Calculated properties

1. tetragonal LuAgO (space group P4/nmm): MS2 (remark: doubtful: it includes the strain energy of another functional's geometry) formation energy per atom -2.05 eV atom⁻¹
2. KB2TaO6 (space group R-3): PBEsol formation energy per atom -2.61 eV atom⁻¹
3. MgPt2Al (space group P4/mmm): r2SCAN formation energy per atom -1.01 eV atom⁻¹
4. FeSi-type rhodium germanide: LDA formation energy per atom -0.55 eV atom⁻¹; vs measured: RhGe (Pnma): formation enthalpy = -110 kJ/mol (by direct synthesis calorimetry)
5. CrWCl5F (space group P1): r2SCAN (remark: not the ground state; doubtful: it includes the strain energy of another functional's geometry) formation energy per atom -1.29 eV atom⁻¹
6. SrNiGaGe2 (space group I4mm): BLYP formation energy per atom -0.44 eV atom⁻¹
7. BaLa2Fe (space group R3m): rev-vdW-DF2 (remark: doubtful: it includes the strain energy of another functional's geometry) formation energy per atom 0.13 eV atom⁻¹
8. 1T-chromium ditelluride (space group P-3m1): r2SCAN+rVV10 formation energy per atom -0.36 eV atom⁻¹
9. orthorhombic In2S2Se (space group Imm2): PBEsol+D3 (remark: doubtful: it includes the strain energy of another functional's geometry) formation energy per atom -0.57 eV atom⁻¹
10. orthorhombic CsYLuF7 (space group Amm2): r2SCAN formation energy per atom -4.18 eV atom⁻¹
11. K5AuO2S (space group P4/mmm): r2SCAN formation energy per atom -1.21 eV atom⁻¹
12. monoclinic lutetium pyrogermanate (space group C2/m): r2SCAN+D3(BJ) formation energy per atom -2.84 eV atom⁻¹
13. tetragonal MgPt2Ga (space group I4/mmm): PBEsol formation energy per atom -0.75 eV atom⁻¹
14. cubic MgAuSb (space group F-43m): PET-OMat-S (machine-learned potential) formation energy per atom -0.40 eV atom⁻¹
15. trigonal Y2ZnAl3 (space group P3m1): PBEsol formation energy per atom -0.51 eV atom⁻¹
16. Zn3Te2O (space group Cmc21): LDA (remark: doubtful: it includes the strain energy of another functional's geometry) formation energy per atom -0.71 eV atom⁻¹
17. monoclinic NbNO (space group C2/m): r2SCAN formation energy per atom -1.93 eV atom⁻¹
18. CdHg3Se2STe (space group Cm): r2SCAN formation energy per atom -0.34 eV atom⁻¹
19. Pb2Sn2S3Se (space group Cm): PET-OMAD-S (machine-learned potential) formation energy per atom -0.50 eV atom⁻¹
20. orthorhombic WAg2Ni (space group Pmmm): HSE06 formation energy per atom 0.76 eV atom⁻¹
21. Sr3Ti2SnO9 (space group P-3m1): MACE-MPA-0 (machine-learned potential) formation energy per atom -2.98 eV atom⁻¹
22. cubic CuAgZn2 (space group Fm-3m): HSE06 formation energy per atom -0.06 eV atom⁻¹
23. tetragonal Zr2AuCu (space group I4/mmm): LDA formation energy per atom -0.35 eV atom⁻¹
24. tetragonal TiPtAl2 (space group P4/mmm): PBEsol formation energy per atom -0.71 eV atom⁻¹
25. hexagonal NbNi3 (space group P6_3/mmc): HSE06 (remark: doubtful: it includes the strain energy of another functional's geometry) formation energy per atom -0.21 eV atom⁻¹; vs measured: NbNi3 (δ): formation enthalpy = -130 kJ/mol
26. tetragonal Ba2CoZnN (space group P4/mmm): MS0 formation energy per atom -0.22 eV atom⁻¹
27. rhombohedral Sr4Te3 (space group R-3m): PET-OMat-S+D3(BJ) (machine-learned potential) formation energy per atom -1.44 eV atom⁻¹
28. Y3AgAu2Cu3In3 (space group Imm2): r2SCAN formation energy per atom -0.50 eV atom⁻¹
29. trigonal Nb6CN2 (space group P312): BEEF-vdW formation energy per atom -0.80 eV atom⁻¹
30. Y2ScAlO6 (space group R-3): r2SCAN formation energy per atom -3.69 eV atom⁻¹
31. orthorhombic LiFeBr4 (space group Cmmm): HSE06 formation energy per atom -1.08 eV atom⁻¹
32. Ti3WSSe7 (space group Pm): r2SCAN (remark: doubtful: it includes the strain energy of another functional's geometry) formation energy per atom -1.02 eV atom⁻¹